Calculated properties

Fe5Al6 (Immm), (100) surface / r2SCAN / vacuum work function: 4.47 eV
orthorhombic MoNb3Se2S6 (#44) / rev-vdW-DF2 / density: 5.21 g/cc / formation energy with respect to competing phases: 32 meV atom⁻¹ / electronic density of states at the Fermi level N(E_F): 0.67 per eV per atom
Fe2AlB2 (Cmmm), (061) surface / r2SCAN / E_surf: 2.40 J/m²
wurtz-stannite CdLi2GeO4 / Boltzmann equation in r2SCAN / wave-like tunneling fraction of the lattice thermal conductivity at 300 K from the Boltzmann transport equation with r2SCAN: 4.00 % / κ_ph anisotropy ratio (max/min, 300 K, r2SCAN-BTE): 2.43 / minimum principal component of κ_ph(300 K) from the BTE at the r²SCAN level: 4.25 W/(m K) / average relative linewidth ⟨Γ/ω⟩ at 300 K from the r2SCAN phonon Boltzmann equation: 1.70 % / avg. lattice thermal conductivity (LTC) at 300 K with the r2SCAN meta-GGA: 7 W/(m K)
Ni3Sb4O6F6 (I-43m) / r2SCAN+U / density: 5.45 g/cc / formation energy with respect to competing phases: -19 meV atom⁻¹ [lab value: density 5.501 g/cm³ (cubic, X-ray density)]
hexagonal Sn3Ba (#194) / r2SCAN / ratio of the two largest principal plasma energies (smaller/larger): 0.32 / solar-weighted absorptance of a planar surface: 40 % / daylight transmittance at a film thickness of 10 nm: 22 % / quasi-static Q_LSPR (−ε_1/ε_2) at 250 nm: 0.69 / optical reflectivity at a wavelength of 250 nm: 54 % / polarization contrast in reflectance at 250 nm: 0 points
tetragonal BeMgGe2P4 (#82) / B3LYP / ΔH_f: -0.39 eV per atom
monoclinic Mn2Te3O8 (#15) / r2SCAN / mean atomic volume: 15.7 Å³ per atom [lab value: volume 15.67 Å³/atom (diffraction)]
tetragonal Zn4CsP3 (#123) / HSE06 / calculated smallest valence-to-conduction band separation at the same k-point: 0.90 eV
triclinic copper(II) metavanadate (#2) / HSEsol / calculated smallest valence-to-conduction band separation at the same k-point: 3.76 eV / density: 3.86 g/cc / formation energy with respect to competing phases: -8 meV atom⁻¹
beta-lithium metastannate / HSE06 / calculated smallest valence-to-conduction band separation at the same k-point: 5.23 eV / calculated electronic band gap E_g with SOC included: 5.10 eV
C15 Zn2Mg(331) surface / r2SCAN / E_surf: 1.07 J/m²
tetragonal Tl3Sr5 (#140) / r2SCAN / bulk modulus B_0: 23 GPa
orthorhombic Sc3PS2(103) surface (#71) / r2SCAN / E_surf: 0.72 J/m²
antiperovskite InSc3N (#221) / r2SCAN / minimum over directions of the phonon-limited resistivity ρ at 300 K (r2SCAN, with SOC correction if any): 21.46 uOhm cm
Ca5Al2Sb6 (Pbam), start: r²SCAN / GW (G₀W₀@r2SCAN) / calculated bandgap: 0.83 eV [lab value: optical gap 0.65 eV (Ca5Ga2As6 type, optical absorption)]
orthorhombic Co3Sc2Si5 (#72) / r2SCAN / mean atomic volume: 13.6 Å³ per atom
Heusler Co2FeGe (Fm-3m) / r2SCAN / density: 8.82 g/cc / formation energy with respect to competing phases: -23 meV atom⁻¹ / atomization energy per atom: 4.70 eV per atom / electronic density of states at the Fermi level N(E_F): 0.15 per eV per atom
orthorhombic Ga2Sr3N4 (#52) / AMSET (on r2SCAN's bands) / electron drift mobility in the photodiode: 69.6 cm²/(V s) / hole mobility in the photodiode: 1.4 cm²/(V s)
NiAs-type scandium monotelluride / r2SCAN+rVV10 / ħω_p,a: 2.76 eV / plasma frequency along the b axis: 2.76 eV / ω_p,c: 3.96 eV / largest principal value of the plasma frequency tensor: 3.96 eV
tetragonal Zr2Ba3S7 (#139) / r2SCAN / ΔH_f: -2.19 eV per atom
Ca11(CN2)2N6 (P42/mnm) / r2SCAN / rigidity modulus: 32 GPa / modulus of elasticity in tension: 83 GPa
trigonal NbTiLaO6 (#149) / r2SCAN / bulk modulus B_0: 148 GPa
orthorhombic sodium sulfocyanate (#62) / r2SCAN / magnetic moment per atom: 0.00 μB per atom
Cr8Ru (I4/mmm) / r2SCAN / maximum atomic magnetic moment μ_max: 2.51 μ_B / magnetization: 0.00 T / modulus of the electron spin polarization P(E_F): 0.00 % / energy gain of the FM state over the most stable alternative spin configuration: -253 meV per magnetic atom
Cu2MgSnTe4 (I-42m), temperature: 300, bands: hse06, doping: 19 / Boltzmann transport with scattering in proportion to the density of states (r2SCAN's bands fitted to HSE06's, with spin-orbit coupling) / Seebeck coefficient α at 300 K for 10¹⁹ cm⁻³ electron doping with relaxation time τ ∝ 1/DOS: -107 μV/K / thermopower at 300 K for 10¹⁹ cm⁻³ hole doping with a scattering rate proportional to the density of states: 208 μV/K
cubic NiCo3Si8 (#221) / r2SCAN / bulk modulus B_0: 195 GPa
orthorhombic Nb2ZrC2(010) surface (#71) / r2SCAN / E_surf: 2.15 J/m²
trigonal In4Bi2S9 (#165) / AMSET without the carriers' screening of phonons (r2SCAN's bands fitted to HSE06's, with spin-orbit coupling) / electron mobility at 300 K (AMSET): 92 cm²/(V s) / maximum n-type power factor at 300 K (AMSET): 2.8 μW/(cm K²) / n-type Seebeck coefficient S (10¹⁹ cm⁻³, 300 K, AMSET): -158 μV/K / zT_max (n-type, 300 K, assumed κ_lat): 0.07 / second-best-axis μ_n at 300 K computed with AMSET: 111 cm²/(V s) / inverse electron lifetime due to polar phonons in the impurity-free crystal at 300 K: 54.5 per ps
orthorhombic CoY3O6 (#36) / r2SCAN / density: 5.28 g/cc / formation energy with respect to competing phases: 37 meV atom⁻¹ / atomization energy per atom: 6.59 eV per atom
La3Mg4Si4 (Immm), (100) surface / r2SCAN / E_surf: 0.92 J/m²
orthorhombic PdZrSb (#62) / r2SCAN / mean atomic volume: 19.7 Å³ per atom [lab value: volume 19.17 Å³/atom (diffraction)]